Calculated properties

* Ru2LaKO6 [P4/mmm]: DFT-PBE net magnetic moment 0.11 μB/atom
* Ba2Mn3As2O2 [I-4m2], -2% uniaxial strain along [110]: DFT-PBEsol net magnetic moment 0.44 μB/atom
* NiCoFe [I4mm]: WC net magnetic moment 1.58 μB/atom; vs expt.: Fe0.333Co0.333Ni0.333 (alloy, Fm-3m): saturation moment per atom 1.702 μB (5 K, SQUID magnetometry)
* L10 PdFe: WC net magnetic moment 1.64 μB/atom; vs expt.: Fe0.5Pd0.5 (alloy, Fm-3m): saturation moment per atom 1.604 μB
* AlB2-type HoB2, -1% biaxial strain parallel to (0001): PBE+U net magnetic moment 1.36 μB/atom; vs expt.: unstrained HoB2 (P6/mmm): saturation moment per atom 3.003 μB (single crystal, 2 K, SQUID magnetization at 5 T along the easy axis)
* V2S5 [Cmmm], at a pressure of 1.5 GPa: WC net magnetic moment 0.12 μB/atom
* ZnMnMgN3 [Cc], FM ordering: DFT (r2SCAN) net magnetic moment 0.33 μB/atom
* SnMnMgO4 [Imma]: DFT (r2SCAN) net magnetic moment 0.00 μB/atom
* Fe4TaHf [P6_3mc]: LAK net magnetic moment 1.32 μB/atom
* FeAl3Co4 [P4/mmm]: PW91 net magnetic moment 0.66 μB/atom
* rhombohedral BiFeO3 [R3c], +2.4% biaxial strain in the (0001) plane: DFT-PBEsol net magnetic moment 0.00 μB/atom; vs expt.: BiFeO3 (perovskite): saturation moment per atom 0.01 μB (in a saturating field, 5 K, weak ferromagnetism of canted antiferromagnet, epitaxial film, SQUID magnetometry)
* Cu2NiSe3 [P-6m2], at 6 GPa: DFT (r2SCAN) (remark: doubtful) net magnetic moment 0.15 μB/atom
* BiFeSrBaO6 [F-43m]: DFT-PBE (remark: not the ground state) net magnetic moment 0.30 μB/atom
* PdCo2Fe2 [I4mm], +0.75% biaxial strain parallel to (100): DFT (LDA) net magnetic moment 1.74 μB/atom
* Ag2MnSi [Fm-3m]: DFT-PBE net magnetic moment 1.03 μB/atom
* C14 Fe2Ti, +2% strain applied along the [11-20] axis: DFT-PBEsol net magnetic moment 0.38 μB/atom
* MoTaV2O8 [Cmmm]: DFT-PBE net magnetic moment 0.39 μB/atom
* Co2CaP2 [I4/mmm]: revPBE net magnetic moment 0.22 μB/atom
* Fe4SeTe3 [P4mm]: r2SCAN+rVV10 net magnetic moment 1.21 μB/atom
* CuCo [P-6m2]: DFT-PBEsol net magnetic moment 0.82 μB/atom
* Mn2HfSr3O9 [P4mm], -0.75% biaxial strain parallel to (001): DFT (LDA) net magnetic moment 0.00 μB/atom
* perovskite NiKF3: mBJ net magnetic moment 0.00 μB/atom
* Sr3Co2O5Cl2 [I4/mmm], -1.5% uniaxial strain along [110]: DFT (r2SCAN) (remark: doubtful) net magnetic moment 0.55 μB/atom
* Sn4FeMn [I422]: DFT-PBEsol net magnetic moment 0.57 μB/atom